GLLB-SC predicts that a two-dimensional (2D) nanosheet of ordered W0.5Mo0.5S2 has a calculated E_g^dir of 2.476 eV.
mBJ gives Zn3S2Se (P3m1) (-4.5% biaxial strain in the (0001) plane) a calculated E_g^dir of 2.841 eV.
MS2 predicts that trigonal GeSb4Te7 (remark: doubtful: the gap is so narrow that the bands may be crossed or inverted) has a calculated E_g^dir of 0.126 eV.
HSE06 predicts that ordered Si0.25Ge0.75 (P3m1, #156) has a calculated E_g^dir of 0.856 eV.
HSE06 predicts that Hf3ZrS6Se2 (Pm, #6) has a calculated E_g^dir of 1.410 eV.
PBE0 gives Sc2InAlN4 (I-4m2) (-0.8% biaxial strain in the (100) plane) a calculated E_g^dir of 3.494 eV.
HSE06 gives a sheet of HfSnSeS3 (+1.6% uniaxial strain in its plane, at right angles to a shortest lattice vector, other dimensions held) a calculated E_g^dir of 1.015 eV.
PBEsol predicts that corundum-type Cr2O3 has a calculated E_g^dir of 1.446 eV. Measurements on Cr2O3 (corundum, R-3c) find a smallest direct gap of 3.2 eV (film, 300 K, UV-Vis-IR absorption).
PBE gives Sr2GaBiO6 (Fm-3m, #225) (in the Sr2GaTaO6 lattice) (remark: doubtful: the gap is so narrow that the bands may be crossed or inverted) a calculated E_g^dir of 0.089 eV.
PBEsol gives SnGeSeTe (R3m) (+3% biaxial strain in the (0001) plane, other dimensions held) a calculated E_g^dir of 0.325 eV.
PBEsol predicts that a two-dimensional (2D) nanosheet of GeSb2SeTe3 (uniaxial strain of +1% parallel to the shortest primitive vector, no Poisson relaxation) (remark: doubtful: the gap is so narrow that the bands may be crossed or inverted) has a calculated E_g^dir of 0.432 eV.
PBEsol gives ordered Sn0.375Si0.625 (P-43m, #215) a calculated E_g^dir of 0.527 eV.
HSE06@PBE gives ordered Hf0.5Zr0.5O2 (P-3m1, #164) (sheared by +6.75% between the [1-100] and [11-20] axes) a calculated E_g^dir of 6.129 eV.
PBE gives Cs2PbCdBr6 (Pmm2, #25) (in the Cs2PbZnBr6 lattice) a calculated E_g^dir of 2.360 eV.
optB88-vdW predicts that rock-salt BN has a calculated E_g^dir of 5.764 eV. Measurements on BN (hexagonal layered, P63/mmc) find a smallest direct gap of 6.36 eV (film, 300 K, photocurrent excitation spectroscopy).
revPBE predicts that β-Si3N4 (P63/m) (started as P63/m) has a calculated E_g^dir of 4.509 eV. Experimentally, Si3N4 (c (cubic), Fd-3m) has a band gap of 4.8 eV.